{"formula": "orthorhombic NbTi₃Si₂Ge₂", "sg": "No. 47", "xc": "DFT-PBE", "formation energy [eV atom⁻¹]": -0.44}
{"formula": "Th2CoN3", "sg": "Immm", "xc": "MACE-MPA-0 (machine-learned potential)", "bulk modulus B [GPa]": 185}
{"formula": "monoclinic Nb₂W₅", "sg": "No. 12", "case": "+2% uniaxial strain along [100]", "xc": "DFT-r2SCAN", "electronic density of states near the Fermi level (within about 0.2 eV) [states/eV per atom]": 0.414, "energy relative to the unstrained structure [meV atom⁻¹]": 5.641, "uniaxial stress σ (positive in tension) [GPa]": 4.942}
{"formula": "tetragonal VHfZrNbO₈", "sg": "No. 82", "xc": "HSEsol", "magnetization M [μB/atom]": 0.17}
{"formula": "trigonal ZrSnS₃Se", "sg": "No. 156", "xc": "DFT-PBE", "remark": "doubtful: it includes the strain energy of another functional's geometry", "formation energy [eV atom⁻¹]": -0.95}
{"formula": "LaPd2Sb2", "sg": "P4/nmm", "case": "+0.5% biaxial strain in the (100) plane", "xc": "optB88-vdW", "electronic density of states near the Fermi level (within about 0.2 eV) [states/eV per atom]": 0.391, "energy relative to the unstrained structure [meV atom⁻¹]": 0.233, "avg. in-plane stress (+ = tension) [GPa]": 0.299}
{"formula": "HfSSe", "case": "isolated sheet", "xc": "PW91", "electron affinity (EA) [eV]": 5.23}
{"formula": "trigonal Mn₂NiS₂Se", "sg": "No. 156", "case": "-1% biaxial strain in the (11-20) plane", "xc": "DFT-PBEsol", "remark": "doubtful", "out-of-plane strain ε⊥ for the (112̄0) orientation [%]": 0.710}
{"formula": "orthorhombic LaInO₃", "xc": "DFT-PBE", "volume [Å³ per atom]": 14.5, "experiment": "volume = 13.97 Å³/atom (295 K, diffraction)"}
{"formula": "PtPdAu2", "sg": "P2/m", "case": "+1.5% uniaxial strain along [001]", "xc": "DFT-PBE", "electronic density of states near the Fermi level (within about 0.2 eV) [states/eV per atom]": 0.661, "average Fermi velocity [10⁵ m/s]": 4.819, "energy relative to the unstrained structure [meV atom⁻¹]": 1.680, "uniaxial stress σ (positive in tension) [GPa]": 1.945}
{"formula": "rhombohedral ordered Ga₀.₂₅Al₀.₇₅Sb", "sg": "No. 160", "case": "+0.75% biaxial strain in the (0001) plane", "xc": "PET-OMat-S (machine-learned potential)", "volume [Å³ per atom]": 30.5}
{"formula": "monoclinic SnSiN₂O", "sg": "No. 9", "xc": "HSEsol", "calculated band-gap energy [eV]": 3.56}